DFT results

Ti3Sn in #221 / r2SCAN / lattice constant a: 4.157 Å / density: 6.065 g/cm³ / mean distance to the nearest neighbour: 2.939 Å / mean distance from Sn to its 12 nearest neighbours: 2.939 Å [lab value: Ti3Sn (P63/mmc): density 6 g/cm³]
Lu2H2ClI3 in #156 / r2SCAN+rVV10 / hole mass (harmonic mean over directions): 1.060 m_e
TaNbCr3Co in #10, (1+1) SL / LDA / calculated band gap: 0.00 eV
Nb4FeCu in P4/mbm, 2 + 2 superlattice / SevenNet-l3i5 (machine-learned potential) / bulk modulus: 188 GPa
V2SnSb in #51, (2+2) SL / r2SCAN-L (remark: doubtful: it includes the strain energy of another functional's geometry) / energy of formation: -0.09 eV per atom
SrCoPdGa in Pmm2, 1 + 1 superlattice / PBEsol / net moment: 0.24 μB per atom
Al2TeSSe in #9 / PBEsol / volume: 27.9 Å³ per atom
Zr4RhCu in #65 / r2SCAN / density of states within about 0.4 eV of the Fermi level: 0.620 states/eV per atom
Ni6SiGe in Fm-3m, 1 + 1 superlattice / r2SCAN / energy of formation: -0.35 eV per atom
rocksalt indium(III) phosphide / r2SCAN / density of states within about 0.4 eV of the Fermi level: 0.455 states/eV per atom / shear modulus (Hill average): 41.39 GPa / Young's modulus (Hill average): 106.8 GPa / elastic constant C11: 159.7 GPa / elastic constant C12: 47.02 GPa / elastic constant C44: 33.62 GPa [lab value: InP (F-43m): shear modulus 34.3 GPa (isotropic average of measured elastic constants), Young's modulus 89 GPa]
Eu4As2O in #139 / r2SCAN / volume: 25.4 Å³ per atom [lab value: volume 26.57 Å³/atom (diffraction)]
CdI2-type nickel dioxide / r2SCAN+rVV10 / hole mass (harmonic mean over directions): 3.374 m_e
MgAsP in #24, (1+1) SL / HSE06 / calculated band gap: 1.76 eV
NbSeS in #164, (4+4) SL / OFR2 / density of states within about 0.4 eV of the Fermi level: 0.550 states/eV per atom
vanadium diselenide in #164 / rev-vdW-DF2 / volume: 19.7 Å³ per atom
PbMgSnSe3 in #156 / PBEsol (remark: doubtful: the gap is so narrow that the bands may be crossed or inverted) / calculated band gap: 0.05 eV
Pt4Ag2InGa in P4/mmm, 2 + 2 superlattice / r2SCAN / energy of formation: -0.36 eV per atom
ZrNbAl in #129 / r2SCAN / density: 6.022 g/cm³ / mean distance to the nearest neighbour: 2.800 Å / lattice constant a: 3.880 Å / lattice constant c: 7.733 Å / mean distance from Al to its 9 nearest neighbours: 2.837 Å
Ti2Rh in #139 / PET-MAD-S 1.6 (machine-learned potential) / volume: 15.2 Å³ per atom
Hf2Zr2C2SeS in #187, (1+1) SL / PBEsol / energy of formation: -1.39 eV per atom
In3Ga3P4As2 in #21, (1+1) SL / MACE-MPA-0 (machine-learned potential) / volume: 24.7 Å³ per atom
CaRhSi in P4/nmm / LAK / calculated band gap: 0.00 eV
MgHfNbC in #10, (1+1) SL / PET-MAD-S 1.6 (machine-learned potential) / energy of formation: -0.48 eV per atom
ordered CoSi0.5Ge0.5 in #12, (2+2) SL / r2SCAN / density of states within about 0.4 eV of the Fermi level: 0.590 states/eV per atom
TiCoNiAl2 in #7, (2+2) SL / PBEsol / volume: 13.1 Å³ per atom
neptunyl(VI) fluoride, ultrathin sheet, bilayer, parallel stacking, O over O / BEEF-vdW / electron affinity: 7.55 eV
Co4CuAg in #123, (1+1) SL / WC / density of states within about 0.4 eV of the Fermi level: 0.935 states/eV per atom / spin polarisation near the Fermi level: -57.25 % / largest spin moment on one atom: 1.619 μB / magnetocrystalline anisotropy (positive for an easy axis): -0.052 meV/atom / magnetocrystalline anisotropy per volume (positive for an easy axis): -0.712 MJ/m³ / orbital moment of the most magnetic element: 0.076 μB
Na2TiCrSe4 in #10 / r2SCAN / volume: 21.1 Å³ per atom
TaCoNiAl in #156, (3+3) SL / PET-OMat-S (machine-learned potential) / bulk modulus: 195 GPa
Ta3Ti3Ge2 in #155, (1+1) SL / PET-MAD-S 1.6 (machine-learned potential) / energy of formation: -0.34 eV per atom
Hf2OsAl3 in #194 / PET-OMAD-S (machine-learned potential) / energy of formation: -0.57 eV per atom
PtAuIn3 in #13, (2+2) SL / PET-MAD-S 1.6 (machine-learned potential) / energy of formation: -0.40 eV per atom